- Co₃Mn₅O₁₆ (space group Cm): r2SCAN+U volume per atom 10 A^3/atom
- BaWS₄ (space group I4₁/a): r2SCAN volume per atom 29 A^3/atom
- TaMo₂B₃O₁₂ (space group I4₁/amd): r2SCAN+U volume per atom 9 A^3/atom
- Hf3S4 (space group R3m): r2SCAN volume per atom 20 A^3/atom
- CsPrCuTe₃ (space group Cmcm): optB86b-vdW volume per atom 36 A^3/atom
- alpha-quartz SiO2 (space group P3221): r2SCAN volume per atom 13 A^3/atom [experimental value: volume 12.57 Å³/atom (diffraction)]
- ZnSeO₄ (space group I-4): r2SCAN+rVV10 volume per atom 16 A^3/atom
- La₂Y (space group P6₃/mcm): PBEsol volume per atom 33 A^3/atom
- ScAsS (space group P3m1): r2SCAN volume per atom 21 A^3/atom
- Nb₇O₁₂F₉ (space group R-3): r2SCAN volume per atom 15 A^3/atom
- Ni₃InGa₂ (space group P-3m1): r2SCAN volume per atom 13 A^3/atom
- MoAlGe (space group P3₂12): r2SCAN volume per atom 15 A^3/atom
- BaSrGaTaO₆ (space group F-43m): PBE0 volume per atom 13 A^3/atom
- NbRuP (space group F-43m): HSE06 volume per atom 16 A^3/atom
- SrAc₂MoO₆ (space group P2₁/c): r2SCAN+U volume per atom 16 A^3/atom
- ordered Zr₀.₅Ti₀.₅ (space group Pmma): PBEsol volume per atom 20 A^3/atom